Formula, Space group, Case, measured, Theory, Remark, Result
AgMo6Se8 Chevrel phase, -, -, -, r²SCAN, -, density of states within about 0.4 eV of the Fermi level 0.547 states/eV per atom
Rh3Ni3Ru2Al8, P4mm, -, -, r²SCAN, -, energy of formation -0.90 eV/atom
Hf2GaRbO6, P4/mmm, "+4.5% (110) biaxial strain, out-of-plane dimension fixed", -, PBEsol, -, mean electron mass 0.44 m_e
α-tetrathiafulvalene (C6H4S4), P21/c, at 1 GPa, -, r2SCAN+rVV10, -, hole mass (harmonic mean over directions) 1.796 m_e
Sn3In2Pd3, R-3m, -, -, SOGGA11, -, computed band gap 0.00 eV
BaPb2Te3, P-3m1, -, -, r²SCAN, -, mean electron mass 0.21 m_e
CrPtAl, P63/mmc, -, -, PBEsol, not the ground state; without LO-TO splitting, top optical phonon 351 cm-1
PtCeSi, P63/mmc, -, -, r²SCAN, -, energy of formation -1.18 eV/atom
KAg2BiCl6, R-3, -, -, WC, -, volume 30.2 Å³/atom
Al9NiRu2Ta4, P4mm, -, -, optB86b-vdW, doubtful: it includes the strain energy of another functional's geometry, energy of formation -0.23 eV/atom
rhombohedral yttrium oxychloride, -, -, YOCl (P4/nmm): volume = 16.75 Å³/atom (diffraction), rev-vdW-DF2, -, volume 19.2 Å³/atom
Ca2Pd3AgGa4, P-4m2, -1% biaxial strain in the (001) plane, -, PBEsol, -, volume 18.6 Å³/atom